Calculated properties

According to SevenNet-0 (machine-learned potential), TiTaMo4 in F-43m has a cell volume per atom of 17.2 Å^3/atom.
At the PET-OMAD-S+D3(BJ) (machine-learned potential) level, C4H5BrClN3 in P-1 shows a cell volume per atom of 11.2 Å^3/atom. Measurements on C4H5BrClN3 (P-1) find a volume of 11.97 Å³/atom (158 K, diffraction).
At the PBEsol+D3(BJ) level, CO2 in P4_2/mnm shows a cell volume per atom of 14.3 Å^3/atom. As measured, CO2 (Pa-3) has a volume of 14.82 Å³/atom (150 K, diffraction).
According to r2SCAN+rVV10, AlIr4Ti5 in P4/mmm has a cell volume per atom of 15.0 Å^3/atom.